In the lab, CaTiO3 (I4/mcm) shows a volume of 11.76 Å³/atom (298 K, diffraction). tetragonal CaTiO3 (I4/mcm) was studied in PBEsol, where its atomic volume equals 11.1 Å³ per atom.
Within PBEsol, a (010)-oriented slab of Sc6Au5Ag (thickness ≈ 7 Å, indexed as {110} in the underlying cubic cell, Li substituted for the outermost Au) is found to have a work function Φ of 3.65 eV.